- WO3 (space group P4/nmm): rev-vdW-DF2 volume 14 Å³ per atom; vs experiment: volume = 13.83 Å³/atom (diffraction)
- Al5GaN6 (space group P4/mmm): BLYP electron effective mass 0.56 electron masses
- w-boron nitride (space group #186): PBE+D4 (remark: without LO-TO splitting) highest zone-center phonon 1121 cm⁻¹; vs experiment: BN (hexagonal, AA' stacking, P63/mmc): highest zone-centre phonon = 1366 cm⁻¹ (Raman spectroscopy)
- anti-CdCl2-type cesium monoxide, under biaxial strain of -1.5% in the (0001) plane: PBEsol computed band gap 1.0 eV; vs experiment: unstrained Cs2O (R-3m): band gap = 2.0 eV
- anatase TiO2 (space group I41/amd), -1.2% uniaxial strain along [001]: Buckingham (force field) volume 11 Å³ per atom; vs experiment: unstrained TiO2 (I41/amd): volume = 11.17 Å³/atom (diffraction)
- VTe2, sheet: PBEsol (remark: doubtful) lattice constant a 3.489 Å
- Hf2VC3 (space group C2/m), -2% uniaxial strain along [010]: PBE lattice constant a 13.90 Å, lattice constant b 3.120 Å, lattice constant c 6.398 Å, density 10.93 g/cm³, mean distance to the nearest neighbour 2.191 Å, shortest distance from V to its first shell of neighbours 2.135 Å
- Hg2InVAs4 (space group I-4): PBE density of states within about 0.2 eV of the Fermi level 0.288 states/eV per atom
- TiAlNb5Ru7 (space group Amm2): PET-OMat-S (machine-learned potential) formation energy -0.4 eV per atom
- strontium indium sulfide (space group #66): PBE (remark: doubtful) hole mass (harmonic mean over directions) 0.907 m_e
- MgO₂Sn (space group #99), at p = 2 GPa: PET-OMat-S+D3(BJ) (machine-learned potential) volume 16 Å³ per atom
- MoO₅Re (space group #9), under biaxial strain of +1% in the (100) plane: PBE longest distance from Re to its first shell of neighbours 2.081 Å, strain normal to the (100) plane -0.580 %